* hydrophilite (CaCl₂), (001) slab, 8.2 Å thick: optB88-vdW surface energy 0.54 J/m2
* LuTiSi in P4/nmm: r2SCAN lattice parameter a 3.971 Å, length of lattice vector c 7.374 Å; vs experimental value: a = 3.974 Å (powder X-ray diffraction)